Compound & Symmetry & Case & Method & Remark & Total magnetic moment per atom [μB per atom] & measured \\
\hline
B20 manganese monosilicide & P2₁3 & -2.4% biaxial strain in the (001) plane, other dimensions held & DFT (PBEsol) & - & 0.39 & unstrained MnSi (P213): saturation moment per atom = 0.2 μB (below Curie temperature) \\
BaYMn₂O₅ & P4/mmm & +2.4% uniaxial strain along [001] & RPBE & not the ground state & 0.91 & unstrained BaYMn2O5 (P4/nmm): saturation moment per atom = 0.1056 μB (powder, magnetization) \\
MnCuCd₂ & P4/mmm & -2.4% biaxial strain in the (001) plane & DFT-LDA & - & 0.96 & - \\
Cs5RbMn2O5 & Cm & - & r2SCAN meta-GGA & - & 0.00 & - \\
CoCuAl & P3m1 & - & DFT (PBEsol) & - & 0.33 & - \\
MoOS & F4̄3m & +3.6% shear strain between [001] and [110] & PBE0@PBE & - & 0.67 & - \\
ScMnCo & Amm2 & -1% biaxial strain in the (100) plane & r2SCAN+rVV10 & - & 0.99 & - \\
CoZnO₂ & P3m1 & P3m1 order with 17% unlike pairs & DFT (PBEsol) & doubtful & 0.73 & - \\
LaVO₂S & P4/mmm & - & DFT (PBE) & not the ground state & 0.29 & - \\
MnBi₂P₂I₂ & R3̄m & -1.5% biaxial strain in the (0001) plane & LDA (VWN) & - & 0.69 & - \\
KMnCu2F7 & C2/m & - & r2SCAN meta-GGA & - & 0.57 & - \\
ilmenite-type manganese metastannate & R3̄ & - & HSE03 & - & 0.00 & - \\
rutile vanadium dioxide & - & started as rutile & DFT (PBE) & - & 0.33 & - \\
NaCl-type holmium arsenide & - & -3% biaxial strain in the (110) plane & revTPSS & not the ground state & 1.95 & - \\
IrMn & P4/mmm & -1.5% uniaxial strain along [110] & DFT-LDA & doubtful & 0.34 & - \\
Mn₂Ni₄HgSi & R3̄m & - & DFT (PBEsol) & - & 0.98 & - \\
GdIr₂P₂ & P3₂21 & - & PBE+U & - & 1.45 & - \\
FePtNi & Imm2 & - & DFT (PBEsol) & - & 1.23 & - \\
FeNiB & Fmmm & -3% biaxial strain in the (010) plane, other dimensions held & WC & - & 0.52 & - \\
TiAl3-type VPd₃ & - & on the lattice of TaPd3 & DFT-LDA & - & 0.15 & - \\
Gd₃CeO₄ & Amm2 & at 10 GPa & DFT (PBE) & - & 3.04 & - \\
LaVSe₄ & P2/m & - & HSE06 hybrid DFT & - & 0.33 & - \\
Mn₃Ni₆InGa₂ & P3̄m1 & -1.2% biaxial strain in the (0001) plane & DFT (PBE) & - & 1.02 & - \\
antiperovskite Fe₃RhN & - & +1% biaxial strain in the (001) plane & DFT (PBEsol) & - & 1.63 & unstrained Fe3RhN (Pm-3m): net moment = 1.66 μB/atom (from the saturation magnetisation) \\